Formula	Symmetry	Case	Functional	Remark	Result	experiment
Bi2O2Se	I4/mmm, #139	(101) surface, 3.7 Å film	PBE	-	ionization potential 4.96 eV	Bi2O2Se (I4/mmm): ionisation energy 5.1 eV (n-type, valence band level)
LiGaO2	Pna21	(100) surface, 13.5 Å film	LDA	-	conduction band minimum below the vacuum level 4.10 eV	-
CrHf2CN2	P3m1	neutral C-on-N antisite (next to 6 Hf), 24-atom cell	PBEsol	-	density of states within about 0.4 eV of the Fermi energy 0.260 states/eV per atom; spin polarization ratio near the Fermi energy 0.56 %; total spin moment per cell 8.925 Bohr magnetons; maximum site-projected spin moment 1.916 Bohr magnetons	-
MoSiC2	P63mc, #186	(11-20) surface, 4.6 Å film	r2SCAN	-	surface energy 1.87 J/m²	-
gamma-SnF2	-	-	PBEsol	-	calculated width of the largest electronic gap close to EF 3.082 eV; calculated energy of the lowest unoccupied state relative to the highest occupied state 3.082 eV	-
monoclinic Na2CO3	-	Al_C center, 1 in 8	PBEsol	doubtful: it includes the strain energy of another functional's geometry	energy of substitution 1.22 eV	-
barium strontium titanium oxide BaSrTi2O6	I4mm, #107	v_Ti^{0} center, 30-atom cell, from the pure elements	MACE-MPA-0 (machine-learned potential)	-	defect formation enthalpy ΔHf 13.77 eV	-
ordered GeSe0.75S0.25	R3m, #160	-	rev-vdW-DF2	-	average electron effective mass 0.25 m₀	-
In4O3Te3	Cm, #8	(010) surface, 6.3 Å film	LDA	-	conduction band minimum below the vacuum level 5.06 eV	-
GaAl6PAs6	Imm2	neutral Al vacancy (site 3 of 6), 28-atom cell	PBE	-	calculated width of the largest electronic gap close to EF 0.892 eV; calculated energy of the lowest unoccupied state relative to the highest occupied state 0.000 eV	-
ordered GaTe0.5Se0.5	R3m, #160	isolated sheet, 2 layers	PBE+D3	-	calculated direct band gap 0.909 eV	GaTe0.5Se0.5 (alloy, monoclinic, C2/m): band gap 1.8 eV (nanostructure, photoluminescence)
TlInTe5	I-4	-	SCAN	-	average electron effective mass 0.20 m₀	-
Na6B2Se5S	P1	-	r2SCAN	-	average electron effective mass 1.45 m₀	-
ZrSSe	P3m1, #156	isolated sheet, 2 layers	PBE+D3(BJ)	-	cleaving energy 0.45 J/m²	-
magnesium zinc indium oxide MgZnIn4O8	F-43m, #216	-	r2SCAN	doubtful	hole eff. mass (directional harmonic avg.) 1.655 m₀	-
Nb2AsP	Imm2	(010) surface, 6.9 Å film	PW91	-	WF 4.71 eV	-
ZrCuSiP	P4/nmm	(100) surface, 7.1 Å film	PBEsol	-	density of states within about 0.2 eV of the Fermi energy 0.494 states/eV per atom	-
CaSn3Se3S	Pm-3m, #221	-	PBEsol	-	shear modulus (VRH average) 29.61 GPa; aggregate Young's modulus Y (VRH) 75.61 GPa; C11 139.6 GPa; C12 14.83 GPa; C44 17.05 GPa; highest phonon frequency at q = 0 for the cell used in the calculation 188.1 1/cm	-
Sb2AsS2	C2/m, #12	(110) surface, 3.7 Å film	revPBE+D3(BJ)	-	ionization potential 4.88 eV	-
TaSnTe4	P2/m	sheet, 2 layers	rVV10	-	WF 5.18 eV	-
aluminum gallium nitride AlGa2N3	Imm2, #44	(100) surface, 4.7 Å film	r2SCAN	-	ionization potential 5.56 eV	-
intermetallic TiNiAl2	I4/mmm, #139	(100) surface, 6.5 Å film	PBE	-	surface energy 1.29 J/m²	-
intermetallic AlCu	R-3m, #166	-	EAM (force field)	-	average volume per atom 13.0 Å3/atom	AlCu (C2/m): volume 14.03 Å³/atom (diffraction)
ordered In0.5Ga0.5Se	R3m, #160	isolated sheet, 1 layer	r2SCAN	doubtful	conduction band minimum below the vacuum level 4.33 eV	-
Tl3As5O9	P31m, #157	-	LDA	-	calculated bandgap energy 2.64 eV	-
GeSiCSn	R3m	neutral Si vacancy, under -2% of biaxial strain in the (0001) plane (on the ordered crystal's own axes), 28-atom cell	PBE	-	density of states within about 0.4 eV of the Fermi energy 0.166 states/eV per atom	-
intermetallic AgCuAl	P3m1, #156	-	revPBE+D3(BJ)	-	calculated bandgap energy 0.00 eV	-
GeSiO4	P21	(001) surface, 7.1 Å film	PBE	-	conduction band minimum below the vacuum level 5.35 eV	-
Cs4NF	C2/m	(010) surface, 6.8 Å film	PBE	-	WF 2.04 eV	-
In2GaAsP2	Cc, #9	-	r2SCAN	-	ΔEf -0.41 eV atom⁻¹	-
lithium copper aluminum arsenide Li2CuAlAs2	R3m, #160	-	PET-MAD-S 1.6 (machine-learned potential)	-	frequency of the lowest Γ-point optical mode (negative values denote imaginary frequencies) 76.27 1/cm	-
VSnS4	P2/m	sheet, 1 layer	LDA	-	cleaving energy 0.36 J/m²	-